crystal & symmetry & system & method & remark & result & measured \\
\hline
alpha-Ta & - & +2.4% axial strain in the [111] direction & MS-PBEl & - & density of states within about 0.2 eV of the Fermi level 1.357 states/eV per atom; mean Fermi velocity 5.950 10⁵ m/s; Drude plasma energy (mean over directions) 9.067 eV; Drude plasma energy (in the basal plane) 9.062 eV; Drude plasma energy (along c) 9.076 eV; resistivity times mean free path, ρλ (mean over directions) 4.139 10⁻¹⁶ Ω m² & unstrained Ta (Im-3m): plasma energy 7.2 eV (295 K, Drude fit), plasma energy 6.2 eV \\
Au4CuSn3 & Pmm2 & - & HSE06 hybrid DFT & - & density of states within about 0.2 eV of the Fermi level 0.332 states/eV per atom & - \\
CaAg2Ge2 & I4/mmm & +2% [110] uniaxial strain, lateral dimensions fixed & HSE06 hybrid DFT & - & density of states within about 0.2 eV of the Fermi level 0.266 states/eV per atom; energy relative to the unstrained cell 2.172 meV/atom; uniaxial stress, positive in tension 1.752 GPa & - \\
SrNiSi & P4/nmm & - & MS-B86bl & - & density of states within about 0.2 eV of the Fermi level 0.611 states/eV per atom & - \\
Pd3In & Pm-3m & +1.6% [110] uniaxial strain, lateral dimensions fixed & DFT-LDA & - & density of states within about 0.2 eV of the Fermi level 0.863 states/eV per atom; mean Fermi velocity 3.363 10⁵ m/s & - \\
RhCu2Zn4 & I4/mmm & lattice fixed to that of RhPt2Zn4 & OFR2 & - & density of states within about 0.2 eV of the Fermi level 0.323 states/eV per atom & - \\
In4N2PAs & Pm & - & DFT-LDA & - & density of states within about 0.2 eV of the Fermi level 0.159 states/eV per atom & - \\
CuPt-type PdAg & - & - & OFR2 & - & density of states within about 0.2 eV of the Fermi level 0.478 states/eV per atom; mean Fermi velocity 6.497 10⁵ m/s & - \\
Nb5In3 & Cmmm & - & rSCAN & - & density of states within about 0.2 eV of the Fermi level 0.584 states/eV per atom & - \\
K2CdF6 & Fm-3m & - & WC & doubtful: a missing or small moment may come from starting with too little spin, or none & density of states within about 0.2 eV of the Fermi level 0.906 states/eV per atom & - \\
BaAgAl6 & P4/mmm & - & PBEsol+D3(BJ) & - & density of states within about 0.2 eV of the Fermi level 0.296 states/eV per atom & - \\
TiWS2Se2 & P-3m1 & at 6 GPa & rVV10 & - & density of states within about 0.2 eV of the Fermi level 0.351 states/eV per atom & - \\
Ag4Cd & Immm & lattice fixed to that of Ag4Zn & DFT-LDA & - & density of states within about 0.2 eV of the Fermi level 0.269 states/eV per atom & - \\
Hf3TiC2Ge2 & P3m1 & - & HSE06 hybrid DFT & doubtful & density of states within about 0.2 eV of the Fermi level 0.271 states/eV per atom & - \\
HfTiGe2 & P2/m & - & DFT (PBEsol) & - & density of states within about 0.2 eV of the Fermi level 0.480 states/eV per atom; mean Fermi velocity 3.567 10⁵ m/s; Drude plasma energy (mean over directions) 4.144 eV; resistivity times mean free path, ρλ (mean over directions) 15.35 10⁻¹⁶ Ω m² & - \\
RhPtGe & F-43m & - & AM05+SOC & - & density of states within about 0.2 eV of the Fermi level 0.372 states/eV per atom; mean Fermi velocity 7.703 10⁵ m/s & - \\
HfTa3Ga2N2 & P3m1 & - & DFT-LDA & - & density of states within about 0.2 eV of the Fermi level 0.396 states/eV per atom & - \\
MnAu5 & P-62m & - & r2SCAN meta-GGA & - & density of states within about 0.2 eV of the Fermi level 0.334 states/eV per atom; spin polarisation near the Fermi level -19.50 %; largest spin moment on one atom 4.436 μB & - \\
MgMoF6 & R-3 & - & DFT (PBEsol) & - & density of states within about 0.2 eV of the Fermi level 0.873 states/eV per atom; spin polarisation near the Fermi level 100 %; largest spin moment on one atom 1.241 μB & - \\
SnSeTe & P-3m1 & under biaxial strain of +3% in the (0001) plane & HSE06 hybrid DFT & doubtful & density of states within about 0.2 eV of the Fermi level 0.491 states/eV per atom & - \\
SrSc3Zn2 & P4/mmm & - & revTPSS & - & density of states within about 0.2 eV of the Fermi level 1.327 states/eV per atom & - \\
Hf2S & P63/mmc & +1.5% equibiaxial strain in (0001), other strain components zero & r2SCAN meta-GGA & - & density of states within about 0.2 eV of the Fermi level 0.400 states/eV per atom; energy relative to the unstrained cell 7.928 meV/atom; mean in-plane stress, positive in tension 4.309 GPa & - \\
GaAlNAs & P2221 & -1% biaxial strain in the (010) plane & N12-SX & doubtful: the average over energy may be far from the value at the Fermi level itself, and can even change the other way & density of states within about 0.2 eV of the Fermi level 0.087 states/eV per atom & - \\
HfMo & Fd-3m & - & optB88-vdW & - & density of states within about 0.2 eV of the Fermi level 1.246 states/eV per atom; mean Fermi velocity 5.026 10⁵ m/s & - \\